| formula | space group | system | experiment | method | remark | result |
|---|---|---|---|---|---|---|
| Zr3AlO | Cmcm | (001) surface | - | r²SCAN | - | E_surf 1.91 J/m² |
| orthorhombic Ac2Ir3Ga5 | Ibam, No. 72 | - | - | r²SCAN | - | net magnetic moment μ 0.00 μ_B/atom |
| Ge2ON2 | Cmc21 | - | - | r²SCAN | - | E_f -0.63 eV per atom |
| triclinic RbTlS4 | P1, No. 1 | - | - | HSE06 | - | calculated band-gap energy 2.47 eV |
| CaZn2F6 | Pnma | ion: Mn2+ | - | a hybrid's calculation of manganese's light (HSE06 ΔSCF on r2SCAN+U's structure, scaled to measurement) | - | Mn²⁺ emission energy 2.132 eV |
| triclinic RbSnTe3 | P-1, No. 2 | point defect V(Sn)^×, Sn-rich | - | r2SCAN+rVV10 | - | ΔEf 1.22 eV |
| (5 1 1) orthorhombic calcium bismuth niobate surface | - | - | - | r²SCAN | - | E_surf 0.94 J/m² |
| Pb7CrSn8Te16 | P1 | - | - | HSEsol | - | V/N 31.8 A^3/atom |
| triclinic NaSc3(H2PO3)6(HPO3)2 | P-1, No. 2 | - | - | r²SCAN | - | hole polaron level above the VBM 3.06 eV; EST(h⁺) 1.231 eV |
| (2 0 -1) monoclinic Sr4PI5 surface | C2/m, No. 12 | - | - | r²SCAN | - | E_surf 0.19 J/m² |
| orthorhombic La-123 | - | - | - | r2SCAN+rVV10 | - | highest magnetic moment on any atom 0.42 Bohr magnetons; magnetic polarization J 0.00 T; magnitude of the spin polarisation P at the Fermi energy 0.00 %; magnetic energy difference ΔE = E_other − EFM (lowest-energy other order) -26 meV per magnetic atom |
| umangite (Cu3Se2) | - | - | volume = 17.56 Å³/atom (diffraction) | r²SCAN | - | V/N 17.3 A^3/atom |
| Ba3Sn13O16 | P-6 | no spin | - | r2SCANh | - | calculated band-gap energy 2.59 eV |
| (1 1 -1) monoclinic MnNb3O6 surface | C2/m, No. 12 | slab: large | - | learned potential, on a structure that it relaxed and DFT didn't | - | OH adsorption energy E_ads by machine-learned force field (MLFF-optimised geometry, not re-optimised with DFT) -1.30 eV; OOH adsorption energy E_ads by machine-learned force field (MLFF-optimised geometry, not re-optimised with DFT) 1.97 eV; MLIP adsorption energy difference (OH minus OOH) on an MLIP-relaxed structure without DFT relaxation -3.268 eV |
| Sr2YbNbO6 | P21/c | (10-1) surface | - | r2SCAN+rVV10 | - | E_surf 1.41 J/m² |
| monoclinic HfTi4N4 | C2/m, No. 12 | - | - | r²SCAN | - | modulus of rigidity 130 GPa; Young's modulus 330 GPa |
| (0 1 0) orthorhombic ZrSnTe4 surface | Cmc21, No. 36 | - | - | band alignment in G0W0 (on r2SCAN's bands) | - | G0W0 ionization potential 5.09 eV; depth of the G0W0 conduction band minimum below the vacuum level at the most stable surface 4.42 eV |
| orthorhombic MnV2O5 | Cmcm, No. 63 | - | - | r2SCANh | - | V/N 13.0 A^3/atom |
| orthorhombic Li2Mn2Si2O7 | Ama2, No. 40 | - | - | r2SCAN+U | - | net magnetic moment μ 0.00 μ_B/atom |
| (1 0 0) tetragonal Sc4GeS3 surface | I4/mmm, No. 139 | - | - | r²SCAN | - | E_surf 0.68 J/m² |
| orthorhombic BaPd3Sn | Imma, No. 74 | - | - | r2SCAN+rVV10 | - | volumetric mass density 8.10 g/cm^3; decomposition energy ΔEd (compound minus competing phases) 56 meV/atom; cohesive energy 4.42 eV per atom; electronic density of states at the Fermi level N(EF) 0.44 per eV per atom |
| fluorite-type rhodium dihydride | - | - | - | r²SCAN | - | E_f 0.00 eV per atom |
| (0 0 1) monoclinic In3SiCN3 surface | Pm, No. 6 | - | - | r²SCAN | may be polar | E_surf 1.78 J/m² |
| cubic PTO | Pm-3m, No. 221 | point defect V(Pb)^× | - | r²SCAN | - | vacancy-induced change in total magnetic moment 0.73 Bohr magnetons |